{"compound": "dipalladium silicide", "space_group": "Fm-3m", "method": "MACE-MPA-0 (machine-learned potential)", "remark": "without LO-TO splitting", "top zone-centre optical mode [cm-1]": 293}
{"compound": "Ru3SiSnY", "space_group": "P-6m2", "method": "PBE", "remark": "without LO-TO splitting", "top zone-centre optical mode [cm-1]": 376}
{"compound": "YInN2", "space_group": "R-3m", "method": "PBE", "remark": "without LO-TO splitting", "top zone-centre optical mode [cm-1]": 528}
{"compound": "AsCd2Cl", "space_group": "P3m1", "system": "under biaxial strain of -1.2% in the (0001) plane", "method": "PET-OMAD-S+D3(BJ) (machine-learned potential)", "remark": "without LO-TO splitting", "top zone-centre optical mode [cm-1]": 239}
{"compound": "In2Na", "space_group": "I4/mmm", "method": "MACE-MPA-0 (machine-learned potential)", "remark": "without LO-TO splitting", "top zone-centre optical mode [cm-1]": 132}
{"compound": "ordered TiNCl0.5Br0.5", "space_group": "Pmm2", "system": "(001) biaxial strain, ε_∥ = +1.5%, ε_⊥ = 0", "method": "MACE-MPA-0+D3(BJ) (machine-learned potential)", "remark": "without LO-TO splitting", "top zone-centre optical mode [cm-1]": 549}
{"compound": "P2PbSi", "space_group": "R3m", "method": "optB88-vdW", "remark": "without LO-TO splitting", "top zone-centre optical mode [cm-1]": 515}
{"compound": "MgCd2SeTe2", "space_group": "Cm", "system": "-1.5% uniaxial strain along [010]", "method": "PBEsol", "remark": "without LO-TO splitting", "top zone-centre optical mode [cm-1]": 280}
{"compound": "HgP4", "space_group": "P21/c", "method": "LDA", "remark": "without LO-TO splitting", "top zone-centre optical mode [cm-1]": 465}
{"compound": "zinc-blende GaSb", "space_group": "F-43m", "method": "PBE", "remark": "without LO-TO splitting", "top zone-centre optical mode [cm-1]": 217, "measured": "highest zone-centre phonon 225.6 cm⁻¹ (zinc blende, Raman scattering)"}
{"compound": "GeSeSn2Te2", "space_group": "P3m1", "method": "PBEsol", "remark": "without LO-TO splitting", "top zone-centre optical mode [cm-1]": 157}
{"compound": "AlBC2Na2", "space_group": "P-6m2", "system": "at a pressure of 6 GPa", "method": "PBEsol", "remark": "without LO-TO splitting", "top zone-centre optical mode [cm-1]": 1014}